PBE+D3 run on BaGd2CuO5 (Gd211) in #62 finished: spin moment at the Gd site = 6.80 μB, spin moment at the Cu site = 0.54 μB
PBE+D3 run on GdFe3(BO3)4 in R32 (remark: D3 may have made this false) finished: spin moment at the Gd site = 6.81 μB, spin moment at the Fe site = 3.77 μB
HSEsol run on Pd3Gd in #221 finished: spin moment at the Gd site = 7.02 μB
optB86b-vdW run on GdK3F6 in #14 finished: spin moment at the Gd site = 6.78 μB
B3LYP run on GdB6 (gadolinium hexaboride) in #221 finished: spin moment at the Gd site = 7.05 μB; vs measured: ordered moment = 6.9 μB (for Gd, by neutron diffraction)
HSE06 run on NiGd in #63 finished: spin moment at the Gd site = 7.16 μB, spin moment at the Ni site = 0.18 μB; vs measured: ordered moment = 0.11 μB (orthorhombic CrB type, for Ni, 25 K, Ni L2)
vdW-DF-cx run on Ag2Gd in #139 finished: spin moment at the Gd site = 6.99 μB
LDA run on Gd2CuO4 (gadolinium cuprate) in #139 finished: spin moment at the Gd site = 6.74 μB, spin moment at the Cu site = 0.00 μB
revPBE run on Rh2GdSi2 in #139 finished: spin moment at the Gd site = 7.02 μB
vdW-DF-cx run on HgGdCsSe3 in #63 finished: spin moment at the Gd site = 6.88 μB
r2SCAN+D4 run on PdGd in #63 finished: spin moment at the Gd site = 7.13 μB
HSE06+D3 run on PtGd in #62 finished: spin moment at the Gd site = 7.05 μB
vdW-DF-cx run on GdAgGe in P-62m finished: spin moment at the Gd site = 6.95 μB
LDA run on ScGdS3 in #62 finished: spin moment at the Gd site = 6.86 μB
optB86b-vdW run on GdNO5H2 in #4 finished: spin moment at the Gd site = 6.84 μB
r2SCAN+rVV10 run on LiGdF4 (lithium gadolinium fluoride) in #88 finished: spin moment at the Gd site = 6.87 μB
RPBE run on GdPt2 in Fd-3m finished: spin moment at the Gd site = 6.95 μB
r²SCAN run on GdMnO3 (gadolinium manganite) in #62 finished: spin moment at the Gd site = 6.85 μB, spin moment at the Mn site = 3.27 μB
vdW-DF2 run on GdSi (gadolinium monosilicide) in #62 finished: spin moment at the Gd site = 7.02 μB
vdW-DF2 run on Gd3Ga5O12 (gadolinium gallium garnet) in #230 finished: spin moment at the Gd site = 6.84 μB
HSE06+D3 run on Ba3Gd2P4S16 in Pbcn finished: spin moment at the Gd site = 6.99 μB
r²SCAN run on In3Gd in #221 finished: spin moment at the Gd site = 7.22 μB
PBEsol run on GdAs in Fm-3m finished: spin moment at the Gd site = 6.93 μB
PBE run on CdGdCsSe3 in #63 finished: spin moment at the Gd site = 6.88 μB